When Mo4FeS8 [F-43m] is calculated with WC, the magnetization M is 0.25 μ_B/atom. We ran DFT-LDA on FeCo2Ni [P4/mmm] (-1% uniaxial deformation along [100]) and found that its magnetization M is 1.47 μ_B/atom. We ran DFT-LDA on iron(II) selenide [Cmme] and found that its magnetization M is 0.00 μ_B/atom. We ran GGA-PBE on a sheet of CrNb2S6 and found that its magnetization M is 0.37 μ_B/atom. When Ti4Co7Al6 [Im-3m] is calculated with GGA-PBEsol, the magnetization M is 0.14 μ_B/atom. We ran rev-vdW-DF2 on Fe5B2P [I4/mcm] ((001) plane strained biaxially by +3%) and found that its magnetization M is 1.00 μ_B/atom. Experimentally, Fe5B2P (I4/mcm) has a net moment of 1.07 μB/atom (with about 12% of the phosphorus replaced by boron, at 2 K, by magnetometry, on a single crystal). When TiMoPt4 [F-43m] is calculated with GGA-PBE, the magnetization M is 0.24 μ_B/atom. We ran GGA-PBEsol on Ge2V2Te5 [P-3m1] (P-3m1 configuration, 43% heteroatomic pairs) and found that its magnetization M is 0.48 μ_B/atom. When SrFeCO2 [P4/mmm] (spins antiparallel between neighbouring (100) planes) is calculated with GGA-PBE, the magnetization M is 0.00 μ_B/atom. We ran GGA-PBEsol on Ti4CoAl7 [Pmmm] (remark: not the ground state) and found that its magnetization M is 0.08 μ_B/atom. We ran PBE+U on NiZrNb2O8 [P2] and found that its magnetization M is 0.17 μ_B/atom. When VSnS4 [P-3m1] (+0.5% uniaxial deformation along [1-100]) is calculated with optB88-vdW, the magnetization M is 0.17 μ_B/atom.